r²SCAN predicts that ordered CaCuP₀.₅As₀.₅ (#187) (+1.6% uniaxial strain along [1-100], other dimensions held) has a mean nearest-neighbour distance of 2.603 angstrom, a minimum first-shell coordination distance d_min of P of 2.371 angstrom and a largest P–ligand distance in the first coordination shell of 2.394 angstrom.

GGA-PBEsol predicts that Mg₂PtPd (#65) has a B0 of 122 GPa.

PET-MAD-S 1.6 (machine-learned potential) gives Ti3WIn2 (P4/mmm) a lowest Γ-point phonon frequency excluding acoustic modes (imaginary reported as negative) of 79.73 1/cm.

r²SCAN predicts that YSc₂InN₄ (#25) (-1% biaxial strain in the (010) plane) has a strain energy Es of 3.278 meV/atom and a mean biaxial stress (tension positive) of -4.036 GPa.

Experiment gives MgCuSb (F-43m) a volume of 19.55 Å³/atom (diffraction). BEEF-vdW gives half-Heusler MgCuSb an average volume per atom of 21 Å³/atom.

LDA gives ordered FeSn₀.₅Ge₀.₅ (#225) (on the lattice of Fe2AlGe) a total magnetic moment per atom of 0.0 μB/atom.

SevenNet-0 (machine-learned potential) predicts that Cu2InO4 (I41/a) has an elastic stiffness c44 of 37.12 GPa, a Poisson's ratio (Voigt–Reuss–Hill average) of 0.350, a longitudinal sound velocity vl (polycrystalline) of 5.451 km/s, a transverse elastic wave velocity in the polycrystal of 2.616 km/s and an elastic-constant Debye temperature TD of 397.2 K.

r²SCAN gives LaScAuSi2 (I-4m2) a c-axis resistivity–mean free path product of 15.18 10⁻¹⁶ Ω m².

HSE06+D3(BJ) predicts that AsSbSeTe₂ (#12) has a me* of 0.08 m₀.

HSE06+SOC predicts that InMnGaF₆ (#149) (+3% biaxial strain in the (0001) plane) has a largest on-site spin moment of 4.657 μ_B and a maximum absolute local orbital moment of 0.000 μ_B.

r²SCAN predicts that TiRhBi (#216) has a me* of 0.69 m₀.

r²SCAN predicts that ScRh₂NiB (#123) (+1.5% biaxial strain in the (110) plane) has a unit-cell edge length a of 4.107 angstrom, a cell length c of 3.915 angstrom, a crystal density of 8.056 g/cc, a mean nearest-neighbour distance of 2.172 angstrom, a minimum first-shell coordination distance d_min of B of 1.957 angstrom and a largest B–ligand distance in the first coordination shell of 2.054 angstrom.

GGA-PBEsol predicts that Cd₃PFI₂ (#6) has a crystal density of 4.801 g/cc, a mean nearest-neighbour distance of 2.505 angstrom, a unit-cell edge length a of 6.682 angstrom, a b lattice parameter of 4.254 angstrom, a cell length c of 7.945 angstrom and a conventional-cell β of 101.0 °.

r²SCAN predicts that GdLiO₂ (#166) has a directionally averaged hole effective mass (harmonic mean) of 1.236 m₀, a Hill shear modulus of 21.84 GPa, a Hill-averaged Young's modulus of 61.06 GPa, an elastic stiffness c11 of 184.7 GPa, an elastic stiffness c12 of 58.91 GPa and an elastic stiffness c13 of 49.74 GPa.

SevenNet-l3i5+D3(BJ) (machine-learned potential) gives PNO2F6 (C2/m) (at 2 GPa) a lowest Γ-point phonon frequency excluding acoustic modes (imaginary reported as negative) of 21.06 1/cm.

PBEsol+U gives Zn₂SnSeS₃ (#8) a me* of 0.21 m₀.

HSE gives BaMgZnGa₂ (#119) (+2% uniaxial strain along [110]) an average volume per atom of 24 Å³/atom.

AM05 gives Cu2ZnBr4 (P-42m) a me* of 0.26 m₀.

PET-OMat-S (machine-learned potential) gives Ba2NbS2Se2 (I4/mmm) an elastic stiffness c44 of 18.39 GPa, a Poisson's ratio (Voigt–Reuss–Hill average) of 0.281, a longitudinal sound velocity vl (polycrystalline) of 4.238 km/s, a transverse elastic wave velocity in the polycrystal of 2.338 km/s and an elastic-constant Debye temperature TD of 255.5 K.

r²SCAN predicts that MgPt₅ (#65) (+1.5% uniaxial strain along [100]) has a DOS within ~0.2 eV of EF of 0.732 states/eV per atom.

HSE06+D3(BJ) gives In₂Bi₂Se₅ (#164) (-4.5% biaxial strain in the (0001) plane) an average volume per atom of 25 Å³/atom.

r²SCAN predicts that AgGaGeO₄ (#82) has a calculated Eg (direct) of 1.986 eV.

GGA-PBEsol gives RaTiO₃ (#221) (remark: doubtful) a me* of 0.61 m₀.

r2SCAN+SOC predicts that MnPb₂ (#140) (on the lattice of MnSn2) has a DOS within ~0.4 eV of EF of 0.615 states/eV per atom, a largest on-site spin moment of 3.755 μ_B and a maximum absolute local orbital moment of 0.052 μ_B.